DFT results

According to PET-OMat-S (machine-learned potential), orthorhombic CsCNS(100) surface in Pnma (thickness t = 4.0 Å) has a surface energy per unit area of 0.07 J m⁻².
At the PBE+D3(BJ) level, a neutral H interstitial defect (H_{i}) in cubic Cs2LiInCl6 in Fm-3m (30 atoms per supercell) shows a computed largest Eg near the Fermi energy of 2.332 eV and a computed occupied-unoccupied gap of 0.000 eV.
According to LDA, the (11-20) surface of MgZn2Se3 in P3m1 (6.1 Å film) has a valence band maximum below the vacuum level of 5.84 eV.
At the r²SCAN+rVV10 level, orthorhombic Ca2Sn(001) surface (thickness t = 19.2 Å) (remark: doubtful: it includes the strain energy of another functional's geometry) shows a surface energy per unit area of 1.19 J m⁻².
At the PBE level, zincblende CdO(110) surface (thickness t = 7.3 Å) shows an EA of 5.02 eV.
According to LDA, Re at the Mo position (ReMo) in trigonal MoSSe in P-3m1 (biaxially strained by -3% in the ordered crystal's own (0001) plane, 1 out of 8) has a computed largest Eg near the Fermi energy of 0.411 eV and a computed occupied-unoccupied gap of 0.000 eV. In experiments on MoSSe (Janus 1H monolayer, P3m1), the optical gap is 1.75 eV (monolayer, 77 K, photoluminescence).
At the PBE level, orthorhombic PbGeSSe in Pmn21 (remark: doubtful: it includes the strain energy of another functional's geometry) shows an E_f of -0.36 eV per atom.
According to LDA, a sheet of monoclinic NbOBrI in C2 (1-layer-thick film) (remark: doubtful: it includes the strain energy of another functional's geometry) has an E_f of -1.76 eV per atom.
At the EAM (force field) level, the (10-10) surface of AlCu in R-3m (4.0 Å film) shows a surface energy per unit area of 1.42 J m⁻².
At the LDA level, monoclinic SeS5 in C2 (remark: doubtful: it relaxed to a cell whose proportions differ from the given one's by over 8%) shows a mixing energy relative to Se and S in the P3221 structure of 15.43 meV atom⁻¹.
According to revPBE, orthorhombic Ta2O5(010) surface in Pmmn (thickness t = 6.6 Å) has a valence band maximum below the vacuum level of 5.31 eV.
At the PBEsol level, rhombohedral PbTiO3 in R3m shows a mean clamped-ion dielectric constant of 7.634, a n_avg (long-wavelength limit, mean over directions) of 2.763 and a ne − no of -0.155. In experiments on PbTiO3 (P4mm), the electronic permittivity is 6.25. In experiments on PbTiO3 (tetragonal, P4mm), the refractive index is 2.75 (at 589 nm).
At the PBE level, tetragonal AlPO4(100) surface in I-4 (thickness t = 5.1 Å) shows a valence band maximum below the vacuum level of 8.38 eV.
According to revPBE+D3(BJ), cubic LuIn3(111) surface in Pm-3m (thickness t = 5.2 Å) (remark: doubtful: it includes the strain energy of another functional's geometry) has a surface energy per unit area of 1.20 J m⁻².
At the PET-OMat-S+D3(BJ) (machine-learned potential) level, S substituting for N (site 2 of 8) in Ge5SiN8 in Pm (1 in 16) shows a substitution energy E_sub of 1.88 eV.
At the SevenNet-l3i5 (machine-learned potential) level, CoPt in P2/m shows an E_f of -0.08 eV per atom. When CoPt (P4/mmm) is measured, the formation enthalpy is -25 kJ/mol (thermochemical compilation).